Ni5V2O8 (Immm); r²SCAN+U; formation enthalpy: -1.59 eV per atom
GaCr3Te8 (R-3m); r²SCAN+rVV10; formation enthalpy: -0.27 eV per atom
Cu4Te3S (I-42m); r²SCAN+rVV10; formation enthalpy: -0.10 eV per atom
Rb3Al2Si2 (I4/mmm); r²SCAN+rVV10; formation enthalpy: -0.07 eV per atom
CoRu15Si16 (Fm-3m); r2SCAN; formation enthalpy: -0.61 eV per atom
Ru7IrB16 (Pmm2); r2SCAN; formation enthalpy: -0.28 eV per atom
Ca6Bi2S9 (C2/c); r²SCAN+rVV10; formation enthalpy: -1.85 eV per atom
NiCoSiO4 (Imma); r²SCAN+U; formation enthalpy: -2.05 eV per atom
Sr7Pd8AuF48 (P-1); r2SCAN; formation enthalpy: -2.39 eV per atom
Ti4VN5 (C2/m); PBEsol; formation enthalpy: -1.77 eV per atom
Ta8InTe (P4/nmm); r²SCAN+rVV10; formation enthalpy: -0.07 eV per atom
Ba4Ni2Ir3In (P2/m); r2SCAN; formation enthalpy: -0.17 eV per atom
Sb2S3 (antimony sulfide) (P-3m1); HSE06+D3; formation enthalpy: -0.21 eV per atom; vs measured: Sb2S3 (amorphous): formation enthalpy -35.2 kcal/mol (298 K, orange form)
Ti6CN3 (P21/m); r2SCAN; formation enthalpy: -1.39 eV per atom
Cu3AsS4 (Pmn21); HSE06; formation enthalpy: -0.30 eV per atom; vs measured: formation enthalpy -172.2 kJ/mol, or -0.2231 eV/atom (powder, 298 K, EMF)
Y2HgMn4Te4O24 (P1); r²SCAN+U; formation enthalpy: -1.78 eV per atom
Zr7ReB16 (P6/mmm); r2SCAN; formation enthalpy: -0.90 eV per atom
HgZn2BeTe4 (P-42m); r²SCAN+rVV10; formation enthalpy: -0.40 eV per atom
Mo6Zn3GeN2 (R32); r2SCAN; formation enthalpy: -0.15 eV per atom
Rb2ZnSiSe4 (I-42m); r²SCAN+rVV10; formation enthalpy: -1.04 eV per atom
Mn11Co3Au6 (P4mm); r2SCAN; formation enthalpy: -0.22 eV per atom
VSbO5 (P21/c); r²SCAN+U+rVV10; formation enthalpy: -1.88 eV per atom
Ge4Se7F2 (C2); r²SCAN+rVV10; formation enthalpy: -0.70 eV per atom
Ta2FeCo3Al2 (Pn-3m); r2SCAN; formation enthalpy: -0.43 eV per atom
PbO (lead(II) oxide) (Aem2); r²SCAN+rVV10; formation enthalpy: -1.24 eV per atom; vs measured: PbO (phase not stated): formation enthalpy -52.1 kcal/mol (298 K)
MgBe4Se5 (I-4); r²SCAN+rVV10; formation enthalpy: -1.01 eV per atom
Ni2Ga2Ge (P63/mmc); r2SCAN; formation enthalpy: -0.23 eV per atom
Ta3O2 (Aem2); r²SCAN+rVV10; formation enthalpy: -1.69 eV per atom
Sr4Pb3Cu2S8 (C2/m); r2SCAN; formation enthalpy: -1.41 eV per atom
ScAl3O6 (Pna21); PBE0; formation enthalpy: -3.28 eV per atom
monoclinic beta-molybdenum(VI) oxide; r²SCAN+U; formation enthalpy: -1.90 eV per atom; vs measured: MoO3 (phase not stated): formation enthalpy -745.6 kJ/mol, or -1.9319 eV/atom (298 K, nonstoichiometric compound)
TiAg3 (I4/mmm), no spin; r2SCAN; formation enthalpy: 0.13 eV per atom